Simulation summary

Hf2RuPdBi2 (space group No. 122) | hybrid DFT (HSE06) | computed band gap: 0.55 eV
Na2HgGeBr6 (space group No. 146) | hybrid DFT (HSE06) | computed band gap: 2.97 eV
silver(I) fluoride (AgF) (space group No. 187) | hybrid DFT (HSE06) | computed band gap: 1.45 eV [experimental value: AgF (Fm-3m): band gap = 2.8 eV]
sodium tetrathiovanadate (Na3VS4) (space group No. 114) | DFT (r2SCAN) | computed band gap: 1.75 eV [experimental value: optical gap = 2.1 eV (roughly, at an unstated temperature, by diffuse reflectance, on a powder)]
C10H10Cl2N2O4 (space group P21/c) | hybrid DFT (HSE06) | computed band gap: 4.18 eV
BaCaAg2Sb2 (space group No. 164) | hybrid DFT (HSE06) | computed band gap: 0.33 eV
W3MoTe4Se4 (space group No. 156) | hybrid DFT (HSE06) | computed band gap: 0.58 eV
SrBr2·2H2O (space group No. 15) | DFT (r2SCAN) | computed band gap: 4.89 eV
YScGaAl (space group No. 216) | DFT (r2SCAN) | computed band gap: 0.00 eV
Tl2PdF6 (space group No. 164) | hybrid DFT (HSE06) | computed band gap: 3.07 eV
TiO(IO3)2 (space group No. 36) | r2SCAN+rVV10 | computed band gap: 2.82 eV
Sr5Mo2P7 (space group No. 2) | hybrid DFT (HSE06) | computed band gap: 1.01 eV
Ba2SrPd4Sn3 (space group No. 115) | DFT (r2SCAN) | computed band gap: 0.00 eV
BaGaCr2O8 (space group No. 147) | r2SCAN+U | computed band gap: 0.00 eV
Al2VCl8 (space group No. 15) | hybrid DFT (HSE06) | computed band gap: 4.62 eV
C16H14CoN4O2S2 (space group P-1) | hybrid DFT (HSE06) | computed band gap: 2.75 eV
BaCa2Mg2In2 (space group No. 166) | DFT (r2SCAN) | computed band gap: 0.00 eV
Rb3V2Cl2F5 (space group I4/mmm) | hybrid DFT (HSE06) | computed band gap: 4.50 eV
Y3ScGe2C (space group No. 71) | hybrid DFT (HSE06) | computed band gap: 0.00 eV
CsHgTe (space group No. 71) | hybrid DFT (HSE06) | computed band gap: 1.04 eV
RaLaNiRuO6 (space group No. 82) | hybrid DFT (HSE06) | computed band gap: 2.52 eV
HgTiTeO6 (space group P-31c) | hybrid DFT (HSE06) | computed band gap: 2.96 eV
hexagonal sodium bismuthide (space group No. 194) | hybrid DFT (HSE06) | computed band gap: 0.25 eV [experimental value: Na3Bi (P63/mmc): band gap = 0.36 eV (film, 1 layer, 5 K, scanning tunnelling spectroscopy)]
Ba4MnP4 (space group P42/nmc) | hybrid DFT (HSE06) | computed band gap: 0.00 eV